Simulation summary

According to r²SCAN, BaIrGe2Sb (I4mm) has a mean atomic volume of 23 Å^3/atom.
According to r²SCAN, tetragonal Na2Sr2Hg (I4/mmm, no. 139) has a mean atomic volume of 38 Å^3/atom.
According to r²SCAN, rhombohedral RbBa3Bi4O12 (R32, no. 155) has a mean atomic volume of 16 Å^3/atom.
At the optB86b-vdW level, 2H-WSe2 shows a mean atomic volume of 21 Å^3/atom. In experiments on it, the volume is 20.26 Å³/atom (diffraction).
At the r²SCAN+D4 level, TiNF (P4/nmm) shows a mean atomic volume of 11 Å^3/atom.
According to r²SCAN+rVV10, tetragonal BaMnGe (P4/nmm, no. 129) has a mean atomic volume of 26 Å^3/atom. In the lab, it shows a volume of 26.73 Å³/atom (diffraction).
According to r²SCAN, cubic BaBi2 (Fd-3m, no. 227) has a mean atomic volume of 37 Å^3/atom.
At the r²SCAN level, tetragonal LaCuSn3 (I4mm, no. 107) shows a mean atomic volume of 25 Å^3/atom.
According to r²SCAN, Na2Ti5C3O4 (R-3m) has a mean atomic volume of 10 Å^3/atom.
At the r²SCAN level, rhombohedral LiRhH2 (R-3m, no. 166) shows a mean atomic volume of 8 Å^3/atom.
According to HSE06, Cd2SnO4 (Pbam) has a mean atomic volume of 13 Å^3/atom. Measurements on Cd2SnO4 (Pbam) find a volume of 12.51 Å³/atom (diffraction).
At the r²SCAN+U level, LiCoF4 (Cmmm) shows a mean atomic volume of 10 Å^3/atom. In the lab, LiCoF4 (P21/c) shows a volume of 10.61 Å³/atom (diffraction).